Calculated properties

According to DFT-LDA, Si2GeSn (space group Pmm2) (+0.75% biaxial strain in the (001) plane) has an average volume per atom of 23.6 Å^3/atom.

At the PET-OMAD-S (machine-learned potential) level, rocksalt lead selenide (space group #225) shows an average volume per atom of 28.4 Å^3/atom. When it is measured, the volume is 28.45 Å³/atom (120 K, diffraction).

At the DFT-LDA level, BeZnSeTe (space group P3m1) shows an average volume per atom of 21.4 Å^3/atom.

At the PET-OMAD-S (machine-learned potential) level, carbon dioxide-V shows an average volume per atom of 7.6 Å^3/atom. Experiment gives CO2 (Pa-3) a volume of 14.82 Å³/atom (150 K, diffraction).